Calculated properties

When Fe7Pt (I4/mmm) is calculated with EAM (force field), the mean atomic volume is 11.6 Å3/atom.

When Hf4Ag3AuCu16 (P-43m) (at 4.5 GPa) is calculated with PBEsol, the mean atomic volume is 13.1 Å3/atom.

We ran r²SCAN on YGa5AlN7 (No. 160) and found that its mean atomic volume is 10.0 Å3/atom.

When RbPbRhF6 (F-43m) (at 6 GPa) is calculated with LDA, the mean atomic volume is 12.6 Å3/atom.

When Ta5MoCo4 (No. 123) is calculated with MACE-MPA-0 (machine-learned potential), the mean atomic volume is 14.8 Å3/atom.

When MgRhCo2C (P4/mmm) is calculated with r²SCAN (remark: doubtful), the mean atomic volume is 11.6 Å3/atom.

When SnTe3 (No. 63) is calculated with BEEF-vdW, the mean atomic volume is 34.3 Å3/atom.

We ran r²SCAN on Y3In2N5 (Immm) and found that its mean atomic volume is 13.9 Å3/atom.

We ran r²SCAN on GaAlAs2 (C2/m) and found that its mean atomic volume is 23.4 Å3/atom.

We ran PBEsol on Na4Tl4As3P (No. 1) and found that its mean atomic volume is 27.5 Å3/atom.

As measured, unstrained ZrSi (Cmcm) has a volume of 17.49 Å³/atom (diffraction). We ran PBEsol on beta-ZrSi (Cmcm) (-3% uniaxial strain along [001]) and found that its mean atomic volume is 17.0 Å3/atom.

When MnRh2Si (Fm-3m) is calculated with LDA, the mean atomic volume is 12.7 Å3/atom.

We ran GFN1-xTB (tight binding) on Pb3CdSeTe3 (Cm) (+2% biaxial strain in the (001) plane) and found that its mean atomic volume is 29.2 Å3/atom.

When AgAu3Al4O8 (No. 44) is calculated with MACE-MPA-0 (machine-learned potential), the mean atomic volume is 11.5 Å3/atom.

We ran r²SCAN+rVV10 on Bi2SSe2 (No. 12) (at 0.5 GPa) and found that its mean atomic volume is 28.5 Å3/atom.

We ran EAM (force field) on TaPt4Ni4 (I4/mmm) and found that its mean atomic volume is 13.3 Å3/atom.

We ran HSE06 on LaZn4Ga2 (No. 65) and found that its mean atomic volume is 18.5 Å3/atom.

When Be2Hf (No. 191) is calculated with LDA, the mean atomic volume is 12.5 Å3/atom.

We ran MACE-MPA-0 (machine-learned potential) on MnFeCo4Ga2 (No. 160) and found that its mean atomic volume is 11.9 Å3/atom.

We ran HSE06 on Nb2Ir2GaBi (No. 122) and found that its mean atomic volume is 19.3 Å3/atom.

When KMgF3 (Pm-3m) is measured, the volume is 12.67 Å³/atom (diffraction). We ran PBEsol+D3 on perovskite KMgF3 (Pm-3m) and found that its mean atomic volume is 12.7 Å3/atom.

As measured, ZrSiO4 (I41/amd) has a volume of 10.90 Å³/atom (diffraction). When ZrSiO4 (I41/amd) is calculated with SevenNet-0 (machine-learned potential), the mean atomic volume is 11.3 Å3/atom.

When Pb4SnSe3Te2 (No. 107) (-1% biaxial strain in the (001) plane) is calculated with PET-OMAD-S (machine-learned potential), the mean atomic volume is 29.6 Å3/atom.

When Ru2Ni3 (No. 71) is calculated with PBEsol, the mean atomic volume is 11.6 Å3/atom.